DFT results

formula; symmetry; system; observed; method; remark; result
CaSnSeO6; P312; -; -; r²SCAN+D3(BJ); -; "lowest optical phonon at the zone centre (negative if imaginary) 128.3 cm⁻¹; mean electronic relative permittivity 3.446; long-wavelength refractive index (mean over directions) 1.856; birefringence (extraordinary less ordinary index) -0.180"
HgSn4S5; R-3m; -; -; LDA; -; lowest optical phonon at the zone centre (negative if imaginary) 40.10 cm⁻¹
Si5CGe4; I-4m2; at 6 gigapascals; -; HSE06; -; calculated band gap 0.00 eV
In2GaAlP4; Cm; -2.4% isotropic strain within the (100) plane; -; PBEsol; -; volume 22.0 Å³/atom
TiW2Nb3C3; R3; -; -; vdW-DF3-opt1; -; volume 13.1 Å³/atom
MgSiO3; R32; -; MgSiO3 (enstatite, Pbca): band gap 8.8 eV (300 K, normal-incidence specular reflectance); DD-RSH-CAM; -; calculated band gap 9.27 eV
Y2RuSi; Amm2; -; -; PET-OMAD-S (machine-learned potential); -; "shear modulus (Hill average) 32.58 GPa; Young's modulus (Hill average) 86.99 GPa; Poisson's ratio (Hill average) 0.335; longitudinal speed of sound in a polycrystal 4.673 km/s; transverse speed of sound in a polycrystal 2.328 km/s; elastic Debye temperature 281.0 K"
NbPtGe; P63mc; -; -; r²SCAN; -; "density 12.28 g/cm³; mean distance to the nearest neighbour 2.616 Å; lattice constant a 4.334 Å; lattice constant c 5.996 Å; mean distance from the Nb site to its 14 nearest neighbours 2.934 Å"
AgCd2GaS4; I-42m; -; AgCd2GaS4 (Pmn21): band gap 2.28 eV (single crystal, 297 K, optical absorption edge); r²SCAN; -; calculated smallest direct gap 1.452 eV
HfSeH2; R3m; -2.25% biaxial strain in the (0001) plane, other dimensions held; -; BLYP; -; "energy relative to the unstrained cell 12.07 meV/atom; mean in-plane stress, positive in tension -6.885 GPa"
LiScSnPbO6; R3; -; -; r²SCAN; -; mean electron mass 0.46 m_e
Li3PSSe3; Cm; -; -; LDA; -; calculated band gap 1.94 eV
Hf2TiS5Se; Cm; -; -; PET-OMAD-S+D3(BJ) (machine-learned potential); -; "shear modulus (Hill average) 34.51 GPa; Young's modulus (Hill average) 83.88 GPa; Poisson's ratio (Hill average) 0.215"
Na2Pd3; Immm; -; -; BEEF-vdW; -; volume 21.5 Å³/atom
Ti2Nb4CN5; P3m1; -; -; PBEsol; -; energy of formation -1.21 eV/atom
TaMoW2; Fm-3m; on the lattice of TaNbW2; -; rMS-RPBEl; doubtful; mean Fermi velocity 7.984 10⁵ m/s
In2Ga2AlAs3P2; Cm; -; -; r²SCAN; -; "density 4.754 g/cm³; mean distance to the nearest neighbour 2.441 Å; lattice constant a 21.17 Å; lattice constant b 4.058 Å; lattice constant c 5.767 Å; β of the conventional cell 105.7 °"
CaGa2SiPN3; Cm; -; -; OFR2; -; volume 13.8 Å³/atom
LaAl2B2; P-3m1; -; -; r²SCAN; -; "density 4.312 g/cm³; mean distance to the nearest neighbour 2.388 Å; lattice constant a 3.782 Å; lattice constant c 6.669 Å; mean distance from the B site to its 4 nearest neighbours 2.265 Å"
VNi6Bi; P4/mmm; -3% isotropic strain within the (001) plane; -; HSE06; -; calculated band gap 0.00 eV
Ga2BiAs; R3m; -; -; r²SCAN; -; calculated band gap 0.00 eV
GaAlO2; R-3m; +2.4% uniaxial deformation along [1-100]; -; AM05; -; "density of states within about 0.2 eV of the Fermi level 0.030 states/eV per atom; energy relative to the unstrained cell 5.257 meV/atom; uniaxial stress, positive in tension 6.839 GPa"
CsBrCl2; R-3m; -; -; HSE06; -; calculated smallest direct gap 3.946 eV
ZrSn2S5Se; P3m1; -; -; LDA; without LO-TO splitting; top optical phonon 351 cm-1